Formula; Space group; Case; measured; Theory; Remark; Result
Li2ThBi2; P-3m1, No. 164; -; -; r²SCAN+rVV10; -; electron effective mass m* 0.42 mₑ
Rh2NiCuAl4; Amm2, No. 38; pressurized to 20 GPa; -; r2SCAN; -; DOS within ~0.2 eV of EF 0.336 states/eV per atom
Fe8GaGe2; Immm, No. 71; -; -; r2SCAN; -; V/N 13 Å3/atom
Ni7Cu2; C2/m, No. 12; in the unit cell of Pd7Cu2; -; WC; -; magnetic moment 0.5 μB/atom
RhCuIn3; I4mm, No. 107; -; -; LDA; doubtful: it includes the strain energy of another functional's geometry; formation enthalpy 0.0 eV per atom
pyrite-type PdSe2; -; -; PdSe2 (Pbca): volume 21.20 Å³/atom (diffraction); optPBE-vdW; -; V/N 21 Å3/atom
Ba2AuZn2Sb3; P63/mmc; at 0.5 GPa; -; CHGNet 0.3.0 (machine-learned potential); -; V/N 31 Å3/atom
Zn4InAlO7; P63/mmc, No. 194; -0.8% uniaxial deformation along [1-100]; -; PBEsol; -; electron effective mass m* 0.22 mₑ
Ti2VIr2CoAl2; P-4m2; P-4m2 order with 33% unlike pairs; -; r2SCAN; -; "DOS within ~0.4 eV of EF 0.454 states/eV per atom; spin polarization near the Fermi level -21.96 %; maximum local spin moment 1.971 μ_B; ΔE relative to the P-4m2 ordered structure (100% unlike pairs) 138.4 meV/atom"
MnPd2; Cmcm, No. 63; in the unit cell of MnFe2; -; PBEsol; -; magnetic moment 0.5 μB/atom
AuCoCl3; Cmc21, No. 36; -; -; PBEsol+DMFT; -; computed energy gap 2.1 eV
Hg2Cd4S3Se3; P3m1; -; -; MVS; -; computed energy gap 1.3 eV
La2Cr3Si; P63/mmc; -; -; MS0; -; DOS within ~0.4 eV of EF 1.085 states/eV per atom
Ag2CdSiSe2Te2; Fmm2; -; -; PET-OMAD-S (machine-learned potential); without LO-TO splitting; top zone-centre optical mode 368 cm-1
Pb3Be3S2Se4; Cm; +0.75% uniaxial strain along [010]; -; GLLB-SC; doubtful; electron effective mass m* 1.12 mₑ
MnP-type IrSi; Pnma, No. 62; -; -; MN15-L; -; "reflectance at 589 nm 34.84 %; real part of the complex refractive index at 589 nm 3.580; optical constant k at λ = 589 nm 1.000; real part of the complex refractive index at 193 nm 2.653; optical constant k at λ = 193 nm 2.086"